Simulation summary

Compound & Symmetry & System & experiment & Theory & Result \\
\hline
H|Si2Ge4|H at −2.8% strain with 8×10¹² holes per cm² & - & - & - & r2SCAN meta-GGA & electric-field-induced change in E$_{g}$ -204 meV \\
ThNI & P4/nmm & (001) surface & - & r2SCAN+rVV10 & ionization potential (same functional as the slab calculation) 6.18 eV; χ (same functional as the slab calculation) 3.14 eV \\
rhombohedral Sc$_{2}$In$_{2}$Ti$_{3}$N$_{4}$ & R-3m & - & - & r2SCAN meta-GGA & ρ$_{calc}$ 5.97 g/cm3; energy relative to competing phases 61 meV per atom; cohesive energy 5.73 eV/atom; DOS(E$_{F}$) 0.43 per eV per atom \\
trigonal potassium pentavanadate & P31m & - & volume 14.72 Å³/atom (100 K, diffraction) & r2SCAN meta-GGA & volume 14.9 Å^3/atom \\
zinc-doped InP with a dopant concentration of 10^16.5 cm⁻³, annealed at 475 °C after growth at 475 °C, an anion share of 0.33 and a hydrogen partial pressure of 10^−1 bar & - & - & - & VASP (PBEsol with hybrid band edges) & log10 of the hole concentration in cm⁻³ 16.48; acceptor energy level 0.0341 eV; decimal logarithm of the compensation charge density in cm⁻³ 14.7; dopant supersaturation -0.205 eV \\
triclinic Tl$_{2}$SiSe$_{3}$ & P-1 & (111) surface plane & - & DD-RSH-CAM, with the vacuum from r2SCAN+rVV10 & E$_{vac}$ − E$_{VBM}$ (DD-RSH-CAM) 5.24 eV; E$_{vac}$ − E$_{CBM}$ (DD-RSH-CAM) 3.05 eV \\
Cu3PS4 & I-42m & - & Cu3PS4 (Pmn21): volume 17.52 Å³/atom (diffraction) & r2SCAN+rVV10 & volume 16.9 Å^3/atom \\
rhombohedral TaSeS & R3m & - & - & r2SCAN+rVV10 & ρ$_{calc}$ 7.74 g/cm3; DOS(E$_{F}$) 0.523 per eV per atom \\